{"compound": "LaYGeMoO8", "space_group": "I-4", "method": "LC-ωPBE", "remark": "doubtful: the cell is unstable against strain in DFT", "elastic stiffness c11 [GPa]": 235.7, "elastic stiffness c12 [GPa]": 136.7, "elastic stiffness c13 [GPa]": 90.61, "elastic stiffness c33 [GPa]": 209.2, "elastic stiffness c44 [GPa]": 38.62}
{"compound": "MoCu", "space_group": "P21/m", "method": "hybrid DFT (HSE06)", "electronic DOS in a window of about ±0.2 eV centered on the Fermi energy [states/eV per atom]": 0.457, "average electron speed at the Fermi level [10⁵ m/s]": 5.083}
{"compound": "AgCo2Al3", "space_group": "P4/mmm", "method": "DFT (LDA)", "remark": "doubtful: it includes the strain energy of another functional's geometry", "enthalpy of formation [eV per atom]": -0.5}
{"compound": "TlHHfF6", "space_group": "P1", "method": "hybrid DFT (HSE06)", "enthalpy of formation [eV per atom]": -3.0}
{"compound": "Nb5Ta", "space_group": "C2/m", "method": "hybrid DFT (HSE06)", "remark": "without LO-TO splitting", "highest-frequency Γ mode without LO–TO splitting [cm-1]": 189}
{"compound": "nitrosyl fluoride (NOF)", "space_group": "P212121", "system": "pressurized to 1.5 GPa", "method": "rVV10", "a-axis length [Å]": 4.179, "unit-cell parameter b [Å]": 3.541, "c [Å]": 9.691, "ρ_calc [g/cc]": 2.269, "relative volume change [%]": -11.55, "observed": "NOF (solid) at ambient pressure: density = 1.719 g/cm³ (solid, below melting point)"}
{"compound": "Ca2Ga2Se5", "space_group": "P-3m1", "method": "HSE06+D3", "computed bandgap energy [eV]": 0.9}
{"compound": "CsSrGaCl6", "space_group": "P312", "method": "MACE-MPA-0+D3(BJ) (machine-learned potential)", "remark": "without LO-TO splitting", "highest-frequency Γ mode without LO–TO splitting [cm-1]": 270}
{"compound": "Ga3AlPAs3", "space_group": "Amm2", "system": "+0.75% biaxial strain in the (001) plane", "method": "hybrid DFT (HSE06)", "computed lowest direct bandgap [eV]": 1.645, "total energy per atom referenced to zero strain [meV/atom]": 0.994, "mean in-plane normal stress in the tension-positive convention [GPa]": 0.944}
{"compound": "FeGe2", "space_group": "I4/mcm", "system": "at 6 GPa", "method": "hybrid DFT (HSE06)", "computed bandgap energy [eV]": 0.0, "observed": "FeGe2 (I4/mcm) at ambient pressure: band gap = 0 eV (metallic, no gap)"}
{"compound": "K2Li4AsSb", "space_group": "Pmm2", "method": "DFT (r2SCAN)", "V/N [Å³/atom]": 25}
{"compound": "ScRh2Pt", "space_group": "P4/mmm", "method": "DFT-PBEsol", "enthalpy of formation [eV per atom]": -0.8}